Calculated properties

Within DFT-PBEsol, TaInBa2O6 (P4/mmm) is found to have a lattice constant a of 4.112 Å, a cell length c of 8.418 Å, a theoretical density of 7.774 g/cm³, a mean nearest-neighbour distance of 2.174 Å, a shortest Ba–neighbor distance in the first coordination shell of 2.825 Å and a first-shell Ba bond distance (max.) of 3.064 Å. LiH (Fm-3m) (-1.6% uniaxial strain along [111]) was studied in DFT-PBEsol, where its lattice constant a equals 3.955 Å, its theoretical density equals 0.854 g/cm³, its mean nearest-neighbour distance equals 1.977 Å, its shortest H–neighbor distance in the first coordination shell equals 1.977 Å, its first-shell H bond distance (max.) equals 1.977 Å and its mean transverse normal strain equals 0.102 %. In experiments on unstrained LiH (NaCl type, Fm-3m), the density is 0.769 g/cm³. In experiments on unstrained LiH (rock salt, Fm-3m), a = 4.085 Å (X-ray diffraction). ZnSiO3 (Ibam) (-1.5% biaxial strain in the (001) plane) was studied in DFT-PBEsol, where its lattice constant a equals 9.231 Å, its cell parameter along the b axis equals 10.79 Å, its cell length c equals 5.494 Å, its theoretical density equals 3.435 g/cm³, its mean nearest-neighbour distance equals 1.697 Å and its shortest O–neighbor distance in the first coordination shell equals 1.636 Å. In experiments on unstrained ZnSiO3 (amorphous), the density is 3.86 g/cm³ (glass). Zn2GeS3 (P3m1) was studied in rev-vdW-DF2, where its lattice constant a equals 3.826 Å, its cell length c equals 10.52 Å, its theoretical density equals 3.732 g/cm³ and its mean nearest-neighbour distance equals 2.376 Å. Mn2SeO5 (C2/m) was studied in PBE+U, where its lattice constant a equals 10.17 Å, its cell parameter along the b axis equals 6.758 Å, its cell length c equals 8.221 Å and its cell angle beta (conventional cell) equals 119.7 deg. Within DFT-PBEsol, VWO4 (Cmmm) (-2% uniaxial strain along [100]) is found to have a lattice constant a of 6.494 Å, a cell parameter along the b axis of 6.777 Å, a cell length c of 2.810 Å, a theoretical density of 8.023 g/cm³, a mean nearest-neighbour distance of 1.929 Å and a shortest V–neighbor distance in the first coordination shell of 1.936 Å. Zr3Si3N8 (R-3m) (+1.5% uniaxial strain along [11-20]) was studied in DFT-PBEsol, where its lattice constant a equals 5.870 Å, its cell length c equals 15.16 Å, its theoretical density equals 5.120 g/cm³, its mean nearest-neighbour distance equals 1.965 Å, its shortest Zr–neighbor distance in the first coordination shell equals 2.013 Å and its first-shell Zr bond distance (max.) equals 2.185 Å. MgAlCH (P4/mmm) (-0.75% uniaxial strain along [110]) was studied in DFT-PBEsol, where its lattice constant a equals 3.017 Å, its cell length c equals 4.327 Å, its theoretical density equals 2.712 g/cm³, its mean nearest-neighbour distance equals 2.121 Å, its shortest Al–neighbor distance in the first coordination shell equals 2.121 Å and its first-shell Al bond distance (max.) equals 2.163 Å. RuTiAs (P-62m) (at 2 GPa) was studied in DFT-PBEsol, where its lattice constant a equals 6.364 Å, its cell length c equals 3.738 Å, its theoretical density equals 8.508 g/cm³, its mean nearest-neighbour distance equals 2.512 Å and its mean As-site bond distance (CN = 9) equals 2.569 Å. AlMnGd2O6 (R-3) was studied in DFT-PBE, where its lattice constant a equals 5.454 Å, its cell length c equals 12.98 Å, its theoretical density equals 7.337 g/cm³, its mean nearest-neighbour distance equals 1.997 Å, its shortest Al–neighbor distance in the first coordination shell equals 1.914 Å and its first-shell Al bond distance (max.) equals 1.914 Å. VCs2Ge3O9 (P63/m) was studied in PBE+U, where its lattice constant a equals 7.293 Å and its cell length c equals 10.48 Å. TiZrBa2O6 (Pmm2) was studied in DFT-PBE, where its lattice constant a equals 4.137 Å, its cell parameter along the b axis equals 8.173 Å, its cell length c equals 4.218 Å, its theoretical density equals 5.934 g/cm³, its mean nearest-neighbour distance equals 2.150 Å and its shortest O–neighbor distance in the first coordination shell equals 1.810 Å. Within DFT-PBE, rock salt MnTe (remark: not the ground state) is found to have a lattice constant a of 5.764 Å, a theoretical density of 6.332 g/cm³ and a mean nearest-neighbour distance of 2.882 Å. Experimentally, MnTe (Fm-3m) has a = 6.03 Å (B1, high-temperature modification, stable above 1040 C). Experimentally, MnTe (hexagonal, P63/mmc) has a density of 6 g/cm³ (298 K). Mn3ScBa2O7 (Pmmm) was studied in PBE+U, where its lattice constant a equals 3.854 Å, its cell parameter along the b axis equals 4.027 Å and its cell length c equals 11.76 Å. Within DFT-r2SCAN, GaInCu2O4 (C2/m) (-2% uniaxial strain along [001]) is found to have a lattice constant a of 11.65 Å, a cell parameter along the b axis of 3.149 Å, a cell length c of 5.356 Å, a theoretical density of 6.416 g/cm³, a mean nearest-neighbour distance of 1.894 Å and a shortest Ga–neighbor distance in the first coordination shell of 1.961 Å. Within DFT-PBEsol, Ga3N2P (P3m1) (-2% biaxial strain in the (0001) plane) is found to have a lattice constant a of 3.318 Å, a cell length c of 17.05 Å, a theoretical density of 5.477 g/cm³, a mean nearest-neighbour distance of 2.025 Å, a shortest N–neighbor distance in the first coordination shell of 1.941 Å and a first-shell N bond distance (max.) of 2.006 Å. Cu7InO4 (P2/m) (+3% uniaxial strain along [001]) was studied in DFT-PBE, where its lattice constant a equals 4.339 Å, its cell parameter along the b axis equals 5.880 Å, its cell length c equals 7.039 Å, its theoretical density equals 5.861 g/cm³, its mean nearest-neighbour distance equals 1.925 Å and its shortest In–neighbor distance in the first coordination shell equals 2.515 Å. SnK2Te3 (Cmce) (-2.25% biaxial strain in the (010) plane) was studied in DFT-PBE, where its lattice constant a equals 22.86 Å, its cell parameter along the b axis equals 8.905 Å, its cell length c equals 8.629 Å, its theoretical density equals 4.384 g/cm³, its mean nearest-neighbour distance equals 3.039 Å and its shortest Sn–neighbor distance in the first coordination shell equals 2.769 Å. Measurements on SnK2Te3 (Cmce) find a = 23.151, b = 8.628, c = 8.654 Å (170 K, diffraction, on the paper's own axes). Within DFT-r2SCAN, MoTiN2 (P-6) is found to have a lattice constant a of 5.078 Å, a cell length c of 5.664 Å, a theoretical density of 6.769 g/cm³, a mean nearest-neighbour distance of 2.007 Å, a shortest Ti–neighbor distance in the first coordination shell of 1.950 Å and a first-shell Ti bond distance (max.) of 2.127 Å. Ga12Mn16Y (I-43m) was studied in DFT-PBE, where its lattice constant a equals 9.482 Å. Within DFT-PBE, ZnHgSeTe (Pmm2) is found to have a lattice constant a of 4.347 Å, a cell parameter along the b axis of 4.400 Å, a cell length c of 6.242 Å, a theoretical density of 6.573 g/cm³ and a mean nearest-neighbour distance of 2.617 Å. WPI (P-6m2) (at 8 GPa) was studied in PBE+D3(BJ), where its lattice constant a equals 3.241 Å, its cell length c equals 11.92 Å, its theoretical density equals 10.46 g/cm³, its mean nearest-neighbour distance equals 2.586 Å, its shortest W–neighbor distance in the first coordination shell equals 2.416 Å and its first-shell W bond distance (max.) equals 2.756 Å. Al4HfZrC5 (R3m) (at 1.5 GPa) was studied in DFT (LDA), where its lattice constant a equals 3.295 Å, its cell length c equals 40.40 Å, its theoretical density equals 5.742 g/cm³, its mean nearest-neighbour distance equals 2.063 Å, its shortest Al–neighbor distance in the first coordination shell equals 1.924 Å and its first-shell Al bond distance (max.) equals 2.154 Å. Within DFT-PBEsol, ZrSiC2 (P63mc) (-2.4% biaxial strain in the (0001) plane) is found to have a lattice constant a of 3.207 Å, a cell length c of 11.36 Å, a theoretical density of 4.705 g/cm³, a mean nearest-neighbour distance of 1.958 Å, a shortest Si–neighbor distance in the first coordination shell of 1.904 Å and a first-shell Si bond distance (max.) of 1.935 Å. YGa2AlN4 (Pm) was studied in DFT-PBEsol, where its lattice constant a equals 5.199 Å, its cell parameter along the b axis equals 3.306 Å, its cell length c equals 5.856 Å, its theoretical density equals 5.138 g/cm³, its mean nearest-neighbour distance equals 1.943 Å and its cell angle beta (conventional cell) equals 90.98 deg. HfZnP2 (R3m) (at 1 GPa) was studied in DFT-PBE, where its lattice constant a equals 4.040 Å, its cell length c equals 19.23 Å, its theoretical density equals 5.605 g/cm³ and its mean nearest-neighbour distance equals 2.429 Å. OsLiO3 (R-3c) was studied in DFT-PBEsol, where its lattice constant a equals 5.096 Å, its cell length c equals 13.01 Å, its theoretical density equals 8.348 g/cm³, its mean nearest-neighbour distance equals 1.910 Å, its shortest Li–neighbor distance in the first coordination shell equals 1.903 Å and its first-shell Li bond distance (max.) equals 1.903 Å. When it is measured, a = 5.064, c = 13.211 Å (300 K, neutron powder diffraction). Within DFT-PBE, a nanosheet of MoWO6 is found to have a lattice constant a of 3.724 Å, a cell parameter along the b axis of 3.851 Å, a mean nearest-neighbour distance of 1.786 Å, a separation of the outermost nuclei along the surface normal of 6.440 Å, a shortest W–neighbor distance in the first coordination shell of 1.706 Å and a first-shell W bond distance (max.) of 2.041 Å. ZnMg5O6 (C2/m) (-2.4% biaxial strain in the (001) plane) was studied in DFT-PBEsol, where its lattice constant a equals 15.13 Å, its cell parameter along the b axis equals 2.915 Å, its cell length c equals 5.227 Å, its theoretical density equals 4.297 g/cm³, its mean nearest-neighbour distance equals 2.059 Å and its shortest Mg–neighbor distance in the first coordination shell equals 2.052 Å. Within DFT-PBEsol, Ga2InAs3 (I-4m2) is found to have a lattice constant a of 4.096 Å, a cell length c of 17.51 Å, a theoretical density of 5.415 g/cm³ and a mean nearest-neighbour distance of 2.492 Å. GaAlN2 (P3m1) (-1% biaxial strain in the (0001) plane) was studied in DFT-PBE, where its lattice constant a equals 3.140 Å, its cell length c equals 15.49 Å, its theoretical density equals 4.695 g/cm³, its mean nearest-neighbour distance equals 1.916 Å, its shortest Al–neighbor distance in the first coordination shell equals 1.904 Å and its first-shell Al bond distance (max.) equals 1.910 Å. Within DFT-PBE, Sc2AlN3 (P-3m1) (at 3 GPa) is found to have a lattice constant a of 3.091 Å, a cell length c of 7.519 Å, a theoretical density of 4.242 g/cm³ and a mean nearest-neighbour distance of 2.164 Å.